CuAl2-type AgIn2 by DFT (LDA) => mean atomic volume 21.2 Å³/atom; vs observed: volume 22.17 Å³/atom (diffraction)
Mn2CrO4 (C2/c) by DFT-r2SCAN => largest single-site spin moment (m_max) 4.369 μB
monoclinic Ge6S5Se (P2/m) by SevenNet-0 (machine-learned potential) => formation energy -0.16 eV per atom
monoclinic Ge3Si13 (Pm) by GFN1-xTB (tight binding) => hole effective mass m_h* harmonically averaged over directions 0.294 m_0
Ge2SbAuTe5 (P3m1) by optB88-vdW => density of states within about 0.2 eV of the Fermi energy 0.587 states/eV per atom
monoclinic HfSSe (C2/m), pressure: 3 GPa by PET-MAD-S 1.6+D3(BJ) (machine-learned potential) (remark: without LO-TO splitting) => ω_max(Γ) 315 cm⁻¹
trigonal LaLuO3 (P3m1), +1% strain applied along the [0001] axis by SevenNet-l3i5 (machine-learned potential) => mean atomic volume 14.8 Å³/atom
trigonal HfMoCN (P3m1) by PW91 => formation energy -0.82 eV per atom
Ag2InAlSe4 (Aem2) by PBE0 => calculated energy band gap 1.34 eV
cubic SrNbO3 (Pm-3m) by DFT (LDA) => electronic density of states at the Fermi level N(E_F) 0.233 states/eV per atom
anatase (TiO2), +3% biaxial strain in (001), no Poisson relaxation by GFN1-xTB (tight binding) => lowest zone-center optical phonon frequency (negative if imaginary) -166.7 cm⁻¹
orthorhombic WCTe (Cmc21) by PBE+D3(BJ) => formation energy 0.58 eV per atom